When ordered Zr0.5Ti0.5SiN2O in P1 (superlattice, 1/1 stacking) is calculated with PBEsol, the cell volume per atom is 14.3 A^3/atom.
When Bi2Ni3Sn2 in Cm is calculated with PBEsol, the cell volume per atom is 18.9 A^3/atom.
We ran PBEsol on Fe3GeMn3Sn in P-6m2 (superlattice, 1/1 stacking) and found that its cell volume per atom is 12.3 A^3/atom.
When ordered AlP0.5As0.5 in R3m is calculated with MACE-MPA-0 (machine-learned potential), the cell volume per atom is 21.9 A^3/atom.
We ran LAK on CsNiCl3-type Br3CdCs and found that its cell volume per atom is 35.5 A^3/atom. In experiments on Br3CdCs (P63mc), the volume is 34.87 Å³/atom (293 K, diffraction).
When Mg3Sn3S4Se2 in P2/m (1 + 1 superlattice) is calculated with MACE-MPA-0 (machine-learned potential), the cell volume per atom is 23.4 A^3/atom.
When MgCdGe2As4 in I-4 (1 + 1 superlattice) is calculated with r2SCAN, the cell volume per atom is 24.9 A^3/atom.
We ran LDA on I3PbTl in Cmcm and found that its cell volume per atom is 38.1 A^3/atom. Experimentally, it has a volume of 40.81 Å³/atom (diffraction).
When LaNaO6Sn2 in P4/mmm is calculated with SevenNet-l3i5 (machine-learned potential), the cell volume per atom is 13.6 A^3/atom.
We ran SevenNet-l3i5 (machine-learned potential) on In2AlGaO6 in R3 (2 + 2 superlattice) and found that its cell volume per atom is 11.0 A^3/atom.
When ordered Hf0.5Zr0.5Co2 in F-43m (superlattice, 1/1 stacking) is calculated with PET-OMat-S (machine-learned potential), the cell volume per atom is 13.6 A^3/atom.
When NbW in P4/nmm (superlattice, 4/4 stacking) is calculated with MACE-MPA-0 (machine-learned potential), the cell volume per atom is 17.1 A^3/atom.
When cubic perovskite BaO3Ti is calculated with PET-MAD-S 1.6+D3(BJ) (machine-learned potential), the cell volume per atom is 12.6 A^3/atom. As measured, it has a volume of 12.89 Å³/atom (diffraction).
When CuAu-ordered Ga2AsP in P-4m2 (1 + 1 superlattice) is calculated with GFN1-xTB (tight binding), the cell volume per atom is 23.2 A^3/atom.
When Al2Co4TiW in P4/mmm (superlattice, 2/2 stacking) is calculated with PBE, the cell volume per atom is 12.7 A^3/atom.
We ran PBEsol on Ag4Pt in R-3m and found that its cell volume per atom is 16.1 A^3/atom.
We ran MACE-MPA-0 (machine-learned potential) on fcc Au and found that its cell volume per atom is 18.1 A^3/atom. Experimentally, it has a volume of 16.88 Å³/atom (293 K, diffraction).
We ran LDA on ordered Hg0.5Zn0.5Se in R3m and found that its cell volume per atom is 24.6 A^3/atom.
When ordered NiSi0.25Ge0.75 in Pm is calculated with MACE-MPA-0 (machine-learned potential), the cell volume per atom is 13.3 A^3/atom.
When AsIS in Pnma is calculated with r2SCAN+D3(BJ), the cell volume per atom is 27.4 A^3/atom.
When Cu2AgIn in P4/mmm is calculated with PBE+D4, the cell volume per atom is 15.2 A^3/atom.
We ran PBEsol on ordered In0.25Ga0.75As0.5Sb0.25P0.25 in Pm (superlattice, 1/1 stacking) and found that its cell volume per atom is 24.8 A^3/atom.
We ran PBEsol on ordered Ba0.5Sr0.5PtAs in P-3m1 and found that its cell volume per atom is 24.3 A^3/atom.
We ran PBEsol on ordered Sn0.25Ge0.25Si0.5O2 in Pm (superlattice, 1/1 stacking) and found that its cell volume per atom is 9.2 A^3/atom.
We ran PET-OMAD-S (machine-learned potential) on NbSb2 in C2/m and found that its cell volume per atom is 22.2 A^3/atom. In experiments on it, the volume is 22.35 Å³/atom (diffraction).
We ran PET-MAD-S 1.6+D3(BJ) (machine-learned potential) on ordered W0.5Mo0.5STe in P3m1 and found that its cell volume per atom is 21.1 A^3/atom.
We ran MACE-MPA-0 (machine-learned potential) on AlAsGaN in P3m1 and found that its cell volume per atom is 16.7 A^3/atom.
When MoS2Se2Ti in P3m1 (superlattice, 4/4 stacking) is calculated with rev-vdW-DF2, the cell volume per atom is 19.7 A^3/atom.
When O6SnSr2Ti in R-3m (superlattice, 2/2 stacking) is calculated with CHGNet 0.3.0 (machine-learned potential), the cell volume per atom is 13.1 A^3/atom.
We ran optB88-vdW on Al2VSbO8 in P3m1 (2 + 2 superlattice) and found that its cell volume per atom is 23.2 A^3/atom.
When Li3PS2Se2 in P-42m (superlattice, 2/2 stacking) is calculated with PET-OMAD-S (machine-learned potential), the cell volume per atom is 20.7 A^3/atom.
We ran PET-OMat-S+D3(BJ) (machine-learned potential) on WSeS in P-3m1 (2 + 2 superlattice) and found that its cell volume per atom is 18.8 A^3/atom.